Calculated properties

Crystal, Space group, Case, Method, Result, observed
As2 Ba1 Ge1, "I-42d, no. 122", temperature: 300, r²SCAN+rVV10, "c-axis phonon thermal conductivity κ_ph at T = 300 K (Boltzmann transport equation, r²SCAN meta-GGA) 0.56 W/(m K)", -
Mg2 Nb2 O7, "C2/m, no. 12", -, HSE06, formation energy -2.79 eV/atom, -
Ge1 Hf1, "Pnma, no. 62", -, r²SCAN, dω/dP of the highest-frequency Γ-point mode 3.32 cm⁻¹ per GPa; Grüneisen constant of the highest-wavenumber vibration at the Brillouin zone centre 1.87; pressure coefficient of the highest-frequency Raman mode 3.32 cm⁻¹ per GPa; lowest Grüneisen coefficient of Brillouin-zone-centre vibrations with frequencies exceeding 50 cm⁻¹ 1.31; bulk modulus K under hydrostatic loading 138 GPa; ω_max(Γ) without LO-TO splitting 244 cm-1, -
C1 Li1 O2 Ti2, "P-3m1, no. 164", spin-orbit: if heavy, "phonons alone in r²SCAN, at 300 K", "phonon-limited electrical resistivity at 300 K 24.06 micro-ohm cm; electron MFP at 300 K (r²SCAN, incl. SOC correction if any) 6.7 nm", -
Tl2Ca2O5, Cmcm, -, r²SCAN, formation energy -1.87 eV/atom, -
IrPTe, Pca21, "temperature: 300, mass of: Te, mass: 79.0", "Boltzmann equation in r²SCAN, with Te's mass set to 79", "wave-like tunneling fraction of the lattice thermal conductivity at 300 K from the Boltzmann transport equation in r2SCAN with the mass of one element altered 0.23 %; four-phonon contribution to the total scattering rate of heat-carrying phonons at 300 K with one element's mass modified (BTE, r2SCAN) 2.4 %; Λ_50 at 300 K (phonon BTE, r2SCAN, mass of one element changed) 187.3 nm; lattice thermal conductivity along the a axis at 300 K from the Boltzmann transport equation in r2SCAN with the atomic mass of one element changed 28.02 W/(m K); r2SCAN lattice thermal conductivity κ_lat in the b direction at 300 K from the Boltzmann transport equation with one element's mass altered 22.29 W/(m K); lattice thermal conductivity along the c axis at 300 K (BTE, r2SCAN, one element's mass modified) 29.44 W/(m K)", -
LiY3MgAs4, P2/m, -, r²SCAN+rVV10, B_0 73 GPa, -
Ca7 O39 Si16, "R3, no. 146", -, PBEsol, mass per unit volume 2.32 g/cm3; signed distance to the hull of all other phases (positive above) 51 meV/atom, -
Ho1 S2, "P-1, no. 2", -, r²SCAN, average volume per atom 23.1 Å³/atom, -
Ga4 Sb2 Sn1 Te1, "I-42m, no. 121", -, r²SCAN+rVV10, "max. principal κ_L (300 K, BTE, r2SCAN) 14.89 W/(m K)", -
copper iron selenide, "P-42m, no. 111", -, r²SCAN, average volume per atom 21.5 Å³/atom, CuFeSe2 (P-42c): volume 21.12 Å³/atom (diffraction)
Sb1 Se3 Y1, "Pnma, no. 62", -, r²SCAN, magnetic moment per atom 0.00 μB/atom, -